DFT results

[HSE06@PBE] wurtzite aluminum nitride, -0.75% biaxial strain in the (0001) plane: theoretical band-gap energy = 5.55 eV; vs experiment: unstrained AlN (adamantine, P63mc): band gap 6.2 eV (300 K)
[GW (G₀W₀@PBE)] AsGa2P (No. 156), -2% biaxial strain in the (10-10) plane: theoretical band-gap energy = 1.38 eV; vs experiment: unstrained AsGa2P (alloy, F-43m): band gap 2.0 eV (300 K)